[MGGAC] La2Pt4Al3Si (space group C222): D(E) averaged from about 0.4 eV below to about 0.4 eV above EF = 0.534 states/eV per atom
[r2SCAN] V3Cr3Ge2 (space group R32), (10-10) face, 7.5 Å thick film: E_vac − EF = 4.26 eV
[HSE06] Co2Pt (space group Pnma) (remark: doubtful: the cells may be in different spin or electronic states, so their differences needn't come from the stated change): net magnetic moment μ = 1.51 Bohr magnetons per atom
[WC] α-nickel(II) molybdate: theoretical max. energy gap near EF = 1.028 eV, theoretical ε(lowest unoccupied) − ε(highest occupied) = 1.028 eV; vs experimental value: band gap = 2.2 eV
[HSE06] Ge5Si (space group C2/m), P dopant on a Si site, 1 out of 6: theoretical max. energy gap near EF = 0.730 eV, theoretical ε(lowest unoccupied) − ε(highest occupied) = 0.000 eV
[HSE06] Cr2TiO4 (space group C2/c), neutral vacancy on the O sublattice, 28-atom simulation cell: theoretical max. energy gap near EF = 2.485 eV, theoretical ε(lowest unoccupied) − ε(highest occupied) = 2.485 eV, total spin moment per cell = 0.000 μB, maximum atom-resolved spin moment = 3.229 μB
[PBEsol] Ba2IrZnN (space group P4/mmm) (remark: doubtful: two programs disagree under PBEsol): formation enthalpy = -0.45 eV atom⁻¹
[PBEsol] La7BiSb2N2 (space group I4/mmm): D(E) averaged from about 0.4 eV below to about 0.4 eV above EF = 0.793 states/eV per atom, G_VRH = 31.85 GPa, polycrystalline Young's modulus (Hill) = 82.73 GPa, elastic stiffness constant C11 = 128.3 GPa, elastic stiffness constant C12 = 29.88 GPa, elastic stiffness constant C13 = 43.61 GPa
[r2SCAN+SOC] Y2InN (space group Cmcm), (001) surface, 12.0 Å film: E_vac − EF = 3.01 eV
[PBEsol] KRhTe2 (space group R3m), (11-20) surface, 8.2 Å film: IP = 3.60 eV
[Stillinger-Weber (force field)] WMoTeS2Se, sheet: E_mix (reference: WMoS3Se and WMoTe3Se sheets of the same type) = 24.36 meV per atom
[PBEsol] CaAlSi (space group I41md), (100) face, 4.2 Å thick film: IP = 3.13 eV
[r2SCAN] BaTaO3 (space group Pm-3m): unit-cell parameter a = 4.092 Å, volumetric mass density = 8.879 g/cm³, average nearest-neighbour interatomic distance = 2.215 Å, Ta–neighbour distance averaged over the 6 closest atoms = 2.046 Å
[PET-OMAD-S (machine-learned potential)] Mg3SSe2 (space group Immm), (010) surface, 10.7 Å film: E_surf = 0.38 J/m^2
[HSE06] Hg2GeTe4 (space group C2): theoretical Eg = 0.73 eV; vs experimental value: Hg2GeTe4 (I-4): band gap = 0.4 eV (polycrystal, Goldsmid-Sharp estimate from the measured Seebeck maximum)
[r2SCAN+SOC] Mg3PtAu2 (space group P4/mmm), (110) surface, 9.0 Å film (remark: doubtful: it includes the strain energy of another functional's geometry): E_surf = 1.06 J/m^2
[r2SCAN+rVV10] Sr2AgCu3P4 (space group C222), Mn dopant on a Cu site (5-fold site), 1 out of 9: substitution energy E_sub = -0.29 eV
[r2SCAN] Nb6WZn (space group I4/mmm), neutral W antisite on the Zn site, 32-atom simulation cell: average outward displacement of the defect's nearest neighbors = -0.024 Å, largest host-atom relaxation distance = 0.059 Å
[PBEsol] β-TaNO (space group P21/c), (100) face, 14.7 Å thick film: IP = 6.84 eV
[HSE06] Sr4YSe5 (space group I4/m), S dopant on a Se site (next to 4 Sr and 2 Y), 1 out of 15: D(E) averaged from about 0.4 eV below to about 0.4 eV above EF = 0.236 states/eV per atom
[r2SCAN] In3GaPSb3 (space group P1): unit-cell parameter a = 4.439 Å, lattice constant b = 7.648 Å, length of lattice vector c = 7.730 Å
[PBEsol] CsRbBr2F2 (space group I4mm), (100) face, 8.3 Å thick film: CBM depth below vacuum = 2.96 eV
[PBEsol] Cu7Si (space group Fm-3m): D(E) averaged from about 0.4 eV below to about 0.4 eV above EF = 0.286 states/eV per atom
[PBEsol] Ti2Ru (space group Cmcm), (010) face, 19.8 Å thick film: E_vac − EF = 4.49 eV
[r2SCAN] Hf3Ge2 (space group P4/mbm), Sb dopant on a Ge site, 1 out of 12: D(E) averaged from about 0.4 eV below to about 0.4 eV above EF = 0.584 states/eV per atom
[HSE06] Zr5Ta3C4 (space group Cm): bulk modulus B0 = 166 GPa
[mTASK] Al2AsSb (space group Pmm2): theoretical max. energy gap near EF = 1.701 eV, theoretical ε(lowest unoccupied) − ε(highest occupied) = 1.701 eV
[HSE06] BaGaSbF (space group P4/nmm), (100) face, 9.6 Å thick film: theoretical Eg = 0.56 eV
[r2SCAN] SrLaAuSTe2 (space group Cmcm): unit-cell parameter a = 4.415 Å, lattice constant b = 14.66 Å, length of lattice vector c = 10.92 Å
[MACE-MPA-0 (machine-learned potential)] Cr2Co5Ir (space group I4/mmm) (remark: doubtful: the cell and its end members may not have kept one structure): energy of mixing ΔE_mix (reference states: CrIr3 and CrCo3, both in space group Pm-3m) = 8.652 meV per atom
[r2SCAN] HfTiSi (space group Pnma), (010) face, 3.6 Å thick film: E_vac − EF = 3.48 eV
[PBEsol] Hg2SSe (space group I-42d): G_VRH = 15.02 GPa, polycrystalline Young's modulus (Hill) = 41.35 GPa, elastic stiffness constant C11 = 66.34 GPa, elastic stiffness constant C12 = 50.37 GPa, elastic stiffness constant C13 = 50.48 GPa, elastic stiffness constant C33 = 66.10 GPa